Calculated properties

crystal  space group  system  theory  remark  result  experiment
ordered Cd0.5Zn0.5Te0.875Se0.125  P3m1  -  PET-OMat-S (machine-learned potential)  -  shear modulus (Hill average) 16.88 GPa; Young's modulus (Hill average) 44.22 GPa; elastic constant C11 61.17 GPa; elastic constant C12 30.17 GPa; elastic constant C13 22.52 GPa; elastic constant C33 75.99 GPa  -
cobalt triantimonide skutterudite  -  -  SevenNet-0 (machine-learned potential)  -  shear modulus (Hill average) 19.61 GPa; Young's modulus (Hill average) 54.45 GPa; elastic constant C11 119.7 GPa; elastic constant C12 62.44 GPa; elastic constant C44 15.16 GPa; Poisson's ratio (Hill average) 0.389  shear modulus 57 GPa (skutterudite, 298 K, 95% dense), Young's modulus 148 GPa (skutterudite, 298 K, 99% dense), Poisson's ratio 0.22
Ni6PbSb  P4/mmm  -  MACE-MPA-0 (machine-learned potential)  -  shear modulus (Hill average) 67.72 GPa; Young's modulus (Hill average) 177.0 GPa; elastic constant C11 224.2 GPa; elastic constant C12 115.8 GPa; elastic constant C13 117.0 GPa; elastic constant C33 226.3 GPa  -
Mg7Mn  Fm-3m  -  MACE-MPA-0 (machine-learned potential)  not the ground state  shear modulus (Hill average) 19.64 GPa; Young's modulus (Hill average) 51.20 GPa; elastic constant C11 54.96 GPa; elastic constant C12 37.59 GPa; elastic constant C44 33.60 GPa; Poisson's ratio (Hill average) 0.303  -
Zn4SeO7  F-43m  in the unit cell of Zn4TeO7  LDA  -  shear modulus (Hill average) 38.57 GPa; Young's modulus (Hill average) 103.7 GPa; elastic constant C11 136.1 GPa; elastic constant C12 98.07 GPa; elastic constant C44 61.69 GPa; Poisson's ratio (Hill average) 0.344  -
Sr2PbTiO6  P4mm  -  SevenNet-0 (machine-learned potential)  doubtful: it relaxed to a cell whose proportions differ from the given one's by over 8%  shear modulus (Hill average) 33.37 GPa; Young's modulus (Hill average) 86.67 GPa; elastic constant C11 163.0 GPa; elastic constant C12 76.55 GPa; elastic constant C13 53.83 GPa; elastic constant C33 60.05 GPa  -
Cu3Au-type La3In  -  -  PET-OMat-S (machine-learned potential)  -  shear modulus (Hill average) 15.76 GPa; Young's modulus (Hill average) 41.37 GPa; elastic constant C11 47.93 GPa; elastic constant C12 31.19 GPa; elastic constant C44 24.04 GPa; Poisson's ratio (Hill average) 0.312  -
cubic tungsten trioxide  -  in the unit cell of ReO3  PBEsol  -  shear modulus (Hill average) 136.1 GPa; Young's modulus (Hill average) 352.3 GPa; elastic constant C11 737.0 GPa; elastic constant C12 58.86 GPa; elastic constant C44 65.82 GPa  -
CoCu  Cm  -  SevenNet-l3i5 (machine-learned potential)  -  shear modulus (Hill average) 64.32 GPa; Young's modulus (Hill average) 174.6 GPa; Poisson's ratio (Hill average) 0.357; longitudinal speed of sound in a polycrystal 5.709 km/s; transverse speed of sound in a polycrystal 2.691 km/s; elastic Debye temperature 400.1 K  -
ordered HgSe0.75Te0.25  P3m1  in the unit cell of Cd4Se3Te  Stillinger-Weber (force field)  -  shear modulus (Hill average) 16.68 GPa; Young's modulus (Hill average) 44.98 GPa; elastic constant C11 70.99 GPa; elastic constant C12 38.87 GPa; elastic constant C13 36.44 GPa; elastic constant C33 78.78 GPa  -
Cd7ZnS4Te4  R3m  -  Stillinger-Weber (force field)  -  shear modulus (Hill average) 25.19 GPa; Young's modulus (Hill average) 65.20 GPa; elastic constant C11 84.53 GPa; elastic constant C12 34.54 GPa; elastic constant C13 34.74 GPa; elastic constant C33 98.90 GPa  -
CuCo2GaO4  C2/m  -  PET-MAD-S 1.6 (machine-learned potential)  -  shear modulus (Hill average) 89.13 GPa; Young's modulus (Hill average) 229.2 GPa; Poisson's ratio (Hill average) 0.286; longitudinal speed of sound in a polycrystal 6.753 km/s; transverse speed of sound in a polycrystal 3.698 km/s; elastic Debye temperature 569.1 K  -